First-principles data

Ga2PAs (Pm, No. 6); MS-PBEl; theoretical largest energy gap near the Fermi level 1.355 eV; theoretical E_LUMO − E_HOMO 1.355 eV [measured: Ga2PAs (alloy, F-43m): band gap 2.0 eV (300 K)]